DFT results

Ti3Ta5C4 (P3m1), uniaxial strain ∥ [0001]: -1% / DFT (PBE) / cell volume per atom 13.4 Å³/atom
SiO2 (P6222), +3% uniaxial strain along [0001] / DFT (r2SCAN) / cell volume per atom 13.7 Å³/atom [expt.: unstrained SiO2 (P6222): volume = 13.23 Å³/atom (diffraction)]
MgZn2O3 (Cm), uniaxial strain ∥ [010]: +2% / rigid-ion Morse (force field) / cell volume per atom 11.8 Å³/atom
CdZn4SeTe4 (R-3m) / MACE-MPA-0 (machine-learned potential) / cell volume per atom 23.9 Å³/atom
Sb3Ga3P2As4 (Cm) / optB88-vdW / cell volume per atom 25.6 Å³/atom
HfTiS4 (P-3m1), +2% isotropic strain within the (0001) plane / PET-OMat-S+D3(BJ) (machine-learned potential) / cell volume per atom 20.6 Å³/atom
Co (Fm-3m) / DFT (PBE) / cell volume per atom 10.9 Å³/atom [expt.: volume = 11.17 Å³/atom (diffraction)]
orthorhombic barium metatitanate, uniaxial strain ∥ [010]: +1% / DFT (PBEsol) / cell volume per atom 12.9 Å³/atom [expt.: unstrained BaTiO3 (Amm2): volume = 12.87 Å³/atom (diffraction)]
α-Sn (Fd-3m) / DFT (LDA) / cell volume per atom 33.6 Å³/atom [expt.: volume = 34.19 Å³/atom (diffraction)]
SnGeSi2O8 (C2/m) / PET-MAD-S 1.6 (machine-learned potential) / cell volume per atom 9.2 Å³/atom
LiCoF4 (P21/c) / DFT (PBE) (remark: not the ground state) / cell volume per atom 11.2 Å³/atom [expt.: volume = 10.65 Å³/atom (diffraction)]
YSc2N3 (C2/m), +1% isotropic strain within the (001) plane / DFT (PBE) / cell volume per atom 12.8 Å³/atom
rock-salt zirconium(III) nitride / DFT (PBE) / cell volume per atom 12.2 Å³/atom [expt.: volume = 11.99 Å³/atom (diffraction)]
manganous iodide (MnI2) (C2/m) / DFT (LDA) / cell volume per atom 30.9 Å³/atom
GeSiO4 (Cmmm), uniaxial strain ∥ [100]: -2.4% / rigid-ion Morse (force field) / cell volume per atom 8.8 Å³/atom
Ni2CuAs (P-3c1) / DFT (PBE) / cell volume per atom 12.5 Å³/atom